{"formula": "Si3CGe2", "sg": "Imm2, No. 44", "xc": "GFN1-xTB (tight binding)", "volume [Å³/atom]": 18.2}
{"formula": "MgZn3O4", "sg": "P3m1", "case": "-1% biaxial strain in the (0001) plane", "measured": "MgZn3O4 (alloy, P63mc): band gap = 3.83 eV (film, optical absorption)", "xc": "mBJ", "calculated direct gap Eg,dir [eV]": 2.993}
{"formula": "tricalcium tungstate (Ca3WO6)", "sg": "R-3, No. 148", "case": "under 4 GPa", "measured": "Ca3WO6 (P21/c) at ambient pressure: volume = 12.91 Å³/atom (diffraction)", "xc": "PBEsol", "volume [Å³/atom]": 13.3}
{"formula": "ordered AlSb0.5P0.5", "sg": "R-3m, No. 166", "xc": "PBE", "mean density of states in a window of roughly ±0.2 eV centred on EF [states/eV per atom]": 0.384, "Fermi velocity averaged over the Fermi surface [10⁵ m/s]": 8.594, "directionally averaged bare plasma frequency [eV]": 6.540, "in-plane Drude plasma frequency [eV]": 6.830, "unscreened plasma frequency along c [eV]": 5.915, "bulk resistivity × MFP, directional mean [10⁻¹⁶ Ω m²]": 11.21}
{"formula": "strontium hafnium tin oxide (Sr2HfSnO6)", "sg": "I4/m, No. 87", "xc": "PBE", "calculated band gap [eV]": 3.86}
{"formula": "intermetallic WNi2Al", "sg": "Fm-3m, No. 225", "case": "under 8 GPa", "xc": "EAM (force field)", "volume [Å³/atom]": 13.1}
{"formula": "intermetallic ZrMn4Al8", "sg": "I4/mmm, No. 139", "xc": "MACE-MPA-0 (machine-learned potential)", "volume [Å³/atom]": 14.5}
{"formula": "Si2SeCTe5", "sg": "P3m1", "xc": "rev-vdW-DF2", "calculated band gap [eV]": 0.00}
{"formula": "RuCoPtSi6", "sg": "Imm2", "case": "+1.5% biaxial strain in the (100) plane, other dimensions held", "xc": "PET-MAD-S 1.6 (machine-learned potential)", "remark": "doubtful: it relaxed to a cell whose proportions differ from the given one's by over 8%", "E_strain [meV per atom]": 6.184, "average in-plane stress (tensile positive) [GPa]": 4.441}
{"formula": "B35 iron monogermanide", "measured": "ordered moment = 1.6 μB (single crystal, for Fe, 4.2 K, single-crystal neutron diffraction)", "xc": "PW91", "mean density of states in a window of roughly ±0.2 eV centred on EF [states/eV per atom]": 0.779, "spin polarization near the Fermi level [%]": -49.93, "highest spin moment of any atom [μ_B]": 1.404}
{"formula": "magnesium cadmium zinc oxide (MgCd2Zn3O6)", "sg": "P3m1, No. 156", "case": "(0001)-plane biaxial strain: +2%, cell clamped out of plane", "xc": "PBE+D3(BJ)", "conduction-band effective mass [m_e]": 0.12}
{"formula": "ordered Cd0.75Zn0.25O", "sg": "P-43m, No. 215", "measured": "Cd0.75Zn0.25O (alloy, Fm-3m): optical gap = 2.8 eV", "xc": "B3LYP", "calculated band gap [eV]": 1.55}